DFT results

[DFT (LDA)] tetragonal HfPd2Pt (#123): volume = 15.2 Å³/atom
[hybrid DFT (HSE06)] tetragonal CuGaMg2Se4 (#121): theoretical band gap = 2.22 eV
[DFT-PBEsol] tetragonal Mo2Nb (#123): lowest optical phonon at the zone centre (negative if imaginary) = 96.06 cm⁻¹, resistivity from phonons at 300 K (in the basal plane) = 4.416 μΩ cm, resistivity from phonons at 300 K (along c) = 5.142 μΩ cm, electron-phonon coupling constant λ = 0.271, electrons' mean free path at 300 K = 16.90 nm
[DFT (r2SCAN)] orthorhombic Au8CoCu (#65) (remark: not the ground state): volume = 16.4 Å³/atom
[OFR2] hexagonal Ga2La (#191): energy of formation = -0.79 eV/atom; vs experimental value: formation enthalpy = -207 kJ/mol (298.15 K, liquid gallium solution calorimetry)
[MS-B86bl] Ti3Pt (Pm-3n): density of states within about 0.2 eV of the Fermi level = 1.212 states/eV per atom
[MACE-MPA-0 (machine-learned potential)] cubic Al2MoNi (#225), +1% biaxial strain parallel to (001) (remark: without LO-TO splitting): top optical phonon = 326 cm-1
[DFT (r2SCAN)] monoclinic NbP2 (#12), +0.5% biaxial strain parallel to (001) (remark: without LO-TO splitting): top optical phonon = 436 cm-1
[r²SCAN+SOC] trigonal Mg5P4Sr (#164): energy of formation = -0.96 eV/atom
[r²SCAN+D4] hexagonal CaClNSr (#186): static permittivity = 12.9
[DFT-PBEsol] tetragonal CMo2N2Zr (#107): lowest optical phonon at the zone centre (negative if imaginary) = -152.0 cm⁻¹
[PBEsol0] GaAl2P2N (Imm2): theoretical band gap = 2.27 eV